Q: What does LAK give for Ag2CuAl (space group Pmmm) (remark: doubtful: it relaxed to a cell whose proportions differ from the given one's by over 8%)?
A: The volume is 16.4 Å³ per atom.

Q: What does r2SCAN give for Sn4S2SeTe (space group P4mm)?
A: The volume is 27.9 Å³ per atom.

Task: estimate the r2SCAN result for Co2AlGa2 (space group P-3m1).
Answer: formation energy -0.24 eV per atom

Q: What does r2SCAN give for Zr2Rh2AsP (space group P-4m2)?
A: The mean electron effective mass is 0.41 electron masses.

Task: estimate the PBEsol on HSE06 bands + SOC result for Cd2STe (space group P-4m2) (+1.2% uniaxial strain along [100]).
Answer: electron mobility at 300 K (mean over directions) 646.9 cm²/(V s), electron mobility at 300 K (along the stress) 642.5 cm²/(V s), electron mobility at 300 K (across the stress, on average) 649.0 cm²/(V s), hole mobility at 300 K (mean over directions) 92.35 cm²/(V s), hole mobility at 300 K (along the stress) 90.42 cm²/(V s) and hole mobility at 300 K (across the stress, on average) 93.31 cm²/(V s)

Task: estimate the PET-MAD-S 1.6 (machine-learned potential) result for MgZn3S3Te (space group Amm2).
Answer: formation energy -1.04 eV per atom

Task: estimate the vdW-DF3-opt2 result for IrIn2 (space group I4/mcm).
Answer: density of states within about 0.2 eV of the Fermi level 0.485 states/eV per atom

Q: What does PBEsol give for Ni8Al3C (space group P422)?
A: The density of states within about 0.4 eV of the Fermi level is 0.690 states/eV per atom, the shear modulus (Hill average) is 34.66 GPa, the Young's modulus (Hill average) is 96.92 GPa, the elastic constant C11 is 240.8 GPa, the elastic constant C12 is 191.2 GPa and the elastic constant C13 is 116.5 GPa.

Task: estimate the BLYP result for NiSiO3 (space group R-3).
Answer: net magnetic moment 0.40 μB per atom

Task: estimate the r2SCAN-L result for MgAl2Se4 (space group P-42m).
Answer: volume 25.0 Å³ per atom

Task: estimate the r2SCAN result for Si7C (space group Amm2).
Answer: density 2.482 g/cm³, mean distance to the nearest neighbour 2.144 Å, lattice constant a 3.646 Å, lattice constant b 7.361 Å, lattice constant c 10.40 Å and mean distance from the Si site to its first shell of neighbours 2.267 Å

Task: estimate the HSE06 result for SrMg2N2 (space group P-3m1) (-0.75% uniaxial strain along [1-100]).
Answer: calculated smallest direct gap 2.875 eV

Q: What does r2SCAN give for Zr4PdZn (space group P4/mmm)?
A: The density of states within about 0.2 eV of the Fermi level is 0.661 states/eV per atom, the Drude plasma energy (mean over directions) is 3.656 eV, the Drude plasma energy (in the basal plane) is 3.937 eV, the Drude plasma energy (along c) is 3.016 eV, the resistivity times mean free path, ρλ (mean over directions) is 15.29 10⁻¹⁶ Ω m² and the resistivity times mean free path, ρλ (in the basal plane) is 13.48 10⁻¹⁶ Ω m².

Q: What does MS-B86bl give for orthorhombic KNbO3 (+0.8% biaxial strain in the (010) plane)?
A: The volume is 13.8 Å³ per atom.
In experiments on unstrained KNbO3 (Amm2), the volume is 12.94 Å³/atom (diffraction).

Task: estimate the PET-OMAD-S (machine-learned potential) result for HgZn3S3Se (space group R3m).
Answer: volume 21.4 Å³ per atom

Q: What does SevenNet-0 (machine-learned potential) give for CdZrO3 (space group Pnma)?
A: The formation energy is -2.41 eV per atom.

Q: What does PBEsol+DMFT give for ZrTaRh2 (space group P4/mmm)?
A: The calculated band gap is 0.00 eV.

Q: What does PET-OMAD-S (machine-learned potential) give for HgZn2Sn2Te5 (space group Imm2)?
A: The volume is 26.7 Å³ per atom.

Task: estimate the WC result for CaTiB4 (space group P6/mmm).
Answer: density of states within about 0.2 eV of the Fermi level 0.322 states/eV per atom

Task: estimate the GW (G0W0 from HSE06) result for CdZn3Se2Te2 (space group P3m1).
Answer: calculated smallest direct gap 1.221 eV

Q: What does MACE-MPA-0 (machine-learned potential) give for Zr3N2S (space group P63/mmc)?
A: The bulk modulus is 204 GPa.

Q: What does PBEsol give for KGeO3 (space group P4mm)?
A: The lowest optical phonon at the zone centre (negative if imaginary) is 119.1 cm⁻¹.

Task: estimate the r2SCAN result for CaMo2O4 (space group Cmcm).
Answer: density of states within about 0.4 eV of the Fermi level 0.283 states/eV per atom

Q: What does HSE06 give for CdBi4Sb4Se (space group R3m)?
A: The volume is 41.9 Å³ per atom.

Task: estimate the HSE06 result for TiNbCu (space group P4/nmm).
Answer: density of states within about 0.2 eV of the Fermi level 0.737 states/eV per atom

Q: What does HSE06 give for MgHgTe2 (space group Pmn21) (at 1 GPa)?
A: The calculated band gap is 1.39 eV.

Task: estimate the r2SCAN+D4 result for CuC4N2H4Cl2 (space group C2/m) (at 3 GPa).
Answer: volume 10.3 Å³ per atom
When CuC4N2H4Cl2 (C2/m) at ambient pressure is measured, the volume is 11.66 Å³/atom (293 K, diffraction).

Q: What does TPSS give for Sn3As4 (space group P-43m)?
A: The formation energy is -0.06 eV per atom.

Q: What does LDA give for Cd5SSe3Te (space group R3m) (-2.4% uniaxial strain along [11-20])?
A: The energy relative to the unstrained cell is 1.922 meV/atom and the uniaxial stress, positive in tension is -0.973 GPa.

Task: estimate the PBEsol result for LaYCu2O2Te2 (space group P4mm).
Answer: calculated smallest direct gap 1.221 eV

Task: estimate the MVS result for Ba2FeLi (space group R3m) (remark: not the ground state).
Answer: net magnetic moment 0.67 μB per atom

Q: What does r2SCAN+D3(BJ) give for RbHS (space group Cmcm) (+2% biaxial strain in the (001) plane, other dimensions held) (remark: without LO-TO splitting)?
A: The highest zone-center phonon frequency is 2640 cm⁻¹.